[SevenNet-0 (machine-learned potential)] tetragonal ZrRuCoSi2 (I-4m2): volume = 15 Å3/atom
[HSE06] rhombohedral Ru5Al2 (R-3m) (remark: doubtful): volume = 14 Å3/atom
[SOGGA] rhombohedral CaPdAuZn (R3m): volume = 20 Å3/atom
[r2SCAN] rhombohedral Y2Sc3In2N7 (R3m): volume = 13 Å3/atom
[LDA] hexagonal MoP (P-6m2), +1.5% biaxial strain in the (11-20) plane: volume = 14 Å3/atom [experiment: unstrained MoP (P-6m2): volume 14.35 Å³/atom (diffraction)]
[PET-OMAD-S (machine-learned potential)] orthorhombic TaV2W2Mo (Amm2): volume = 15 Å3/atom
[optB86b-vdW] tetragonal TaRhCoZn (I-4m2): volume = 14 Å3/atom
[r2SCAN] cubic AgSn2 (Fm-3m), -1.6% biaxial strain in the (111) plane: volume = 26 Å3/atom
[vdW-DF3-opt2] AuAg3 (I4/mmm): volume = 17 Å3/atom
[rSCAN] tetragonal Hf2Ti2O (P4/mmm), +1% uniaxial strain along [110]: volume = 16 Å3/atom
[r²SCAN+D3(BJ)] monoclinic MgMoO4 (C2/c): volume = 11 Å3/atom [experiment: MgMoO4 (C2/m): volume 13.23 Å³/atom (293 K, diffraction)]
[vdW-DF3-opt2] rhombohedral Mg4S2SeTe (R3m): volume = 26 Å3/atom